Mn2AlSi [I4/mmm]; PBEsol+SOC; density of states within about 0.2 eV of the Fermi level: 0.556 states/eV per atom; largest spin moment on one atom: 2.125 μB; largest orbital moment on one atom, in size: 0.022 μB
Ti2VSn, (110) thin film, ca. 12 Å thick, in the ordered crystal's own setting, outermost Sn sites occupied by Si; BEEF-vdW (remark: doubtful: the cells may be in different spin or electronic states, so their differences needn't come from the stated change); work function: 4.31 eV
(110) Ga2AlN3 surface [C222_1], 12.7 Å slab; PBEsol; ionization potential: 5.81 eV
In6Al7 [R-3m], neutral Al vacancy (6-fold site), 26-atom cell; r²SCAN; density of states within about 0.4 eV of the Fermi level: 0.391 states/eV per atom
LaAg3Al2 [P6/mmm], substitutional gold on the silver site (Au_Ag), 16.7% Au-doped; r²SCAN; lattice constant a: 5.792 Å; lattice constant c: 4.197 Å; mean distance from the doped site to its 8 nearest neighbours: 2.753 Å; change in volume per atom: -0.133 %
Ba2CuGa3Ge4 [P-4m2]; r²SCAN; energy of formation: -0.39 eV per atom
SrLa3Ti4O12 [Pmm2]; mBEEF; density of states within about 0.4 eV of the Fermi level: 0.407 states/eV per atom
ScHfRuCo [F-43m], substitutional nickel on the cobalt site (Ni_Co), 1 of 8 replaced; r2SCAN+rVV10 (remark: doubtful: the cells may be in different spin or electronic states, so their differences needn't come from the stated change); density of states within about 0.4 eV of the Fermi level: 0.357 states/eV per atom; net spin moment of the cell: 3.566 μB
zinc telluride (ZnTe) [Pmmn], substitutional indium on the zinc site (In_Zn) (site 1 of 2), 1 of 12 replaced; PBEsol; computed widest gap near the Fermi level: 0.702 eV; computed gap between filled and empty levels: 0.000 eV [measured: undoped ZnTe (F-43m): band gap = 2.39 eV (2 K)]
Hf3CoNi2Al3 [P-62m]; vdW-DF3-opt2; volume: 15.3 Å³ per atom
Hg4ZnSe4Te [Imm2], (010) surface, 8.7 Å film; HSE06; computed band gap: 1.21 eV
(100) Cs2TiClBr5 surface [I4mm], 14.9 Å slab; LDA (remark: doubtful: it includes the strain energy of another functional's geometry); surface energy: 0.14 J/m²
Hf3ZrSe3Te5 [P3m1], Bi substituting for Te (site 1 of 5), 1 in 20; r²SCAN (remark: doubtful: it includes the strain energy of another functional's geometry); substitution energy: 1.75 eV
(111) Sc2Ir6B surface [Fm-3m], 4.6 Å slab; HSE06; work function: 4.91 eV
Ta2Pt3S2Se8 [C2/m]; rVV10; lowest optical phonon at the zone centre (negative if imaginary): 35.37 cm⁻¹
PrMnSi [P4/nmm]; v2-sregTM; net moment: 1.40 μB per atom
MnPd4 [I4/m], (001) surface, 5.9 Å film; PET-OMat-S (machine-learned potential) (remark: not the ground state); surface energy: 1.53 J/m²
(100) ScCoBN surface [P4/nmm], 4.9 Å slab; HSE06; work function: 3.87 eV
(100) NbRu5 surface [Cmmm], 7.6 Å slab; PET-OMat-S (machine-learned potential); surface energy: 2.77 J/m²
Mg3Y3Ir2Zn [P31m], neutral Zn interstitial, 27-atom cell; r2SCAN+SOC; density of states within about 0.4 eV of the Fermi level: 0.585 states/eV per atom
(110) L21 YPd2Sn surface, 4.7 Å slab; PBEsol (remark: doubtful); density of states within about 0.2 eV of the Fermi level: 0.602 states/eV per atom
Ti3FePd12 [P-6m2]; MS0 (remark: doubtful: the average over energy may be far from the value at the Fermi level itself, and can even change the other way); density of states within about 0.4 eV of the Fermi level: 0.530 states/eV per atom; spin polarisation near the Fermi level: -9.35 %
(110) Sc4ZrNi5 surface [P4/mmm], 6.6 Å slab; r2SCAN+rVV10; computed band gap: 0.00 eV
Hf6Sn2Ge [P-62m], (10-10) surface, 19.6 Å film; SG4; computed band gap: 0.00 eV
In7As5Sb2 [C2/m], substitutional tin on the antimony site (Sn_Sb), 1 of 4 replaced; PBEsol; lattice constant a: 7.016 Å; lattice constant b: 29.00 Å; lattice constant c: 4.019 Å; mean distance from the doped site to its 6 nearest neighbours: 3.000 Å; change in volume per atom: 0.029 %
Fe5Co6Al, (001) thin film, ~12 Å slab cut parallel to {110} of the cubic parent structure, with Ir occupying the outermost Co sites; HSE06; density of states within about 0.2 eV of the Fermi level: 0.248 states/eV per atom; spin polarisation near the Fermi level: -5.51 %; largest spin moment on one atom: 3.485 μB
In2GaTe2Se [I4mm]; r2SCAN+D4; density of states within about 0.2 eV of the Fermi level: 0.433 states/eV per atom
Na8Mo2N4S3O [P1]; PET-MAD-S 1.6 (machine-learned potential) (remark: doubtful: the cell and its end members may not have kept one structure); energy of mixing from Na4MoN2O2 and Na4MoN2S2 in the P-1 structure: 13.73 meV/atom
(100) CsGaH4 surface [Pnma], 4.9 Å slab; r2SCAN+rVV10+SOC (remark: doubtful: it includes the strain energy of another functional's geometry); surface energy: 0.17 J/m²
(0001) Ba3MnN3 surface [P6_3/m], 5.4 Å slab; optPBE-vdW; net moment: 0.04 μB per atom
(11-20) Cs2FeF6 surface [P-3m1], 6.1 Å slab; HSE06; electron affinity: 4.96 eV
(110) Ti2Ag5 surface [I4/mmm], 6.1 Å slab; SevenNet-0 (machine-learned potential); surface energy: 1.09 J/m²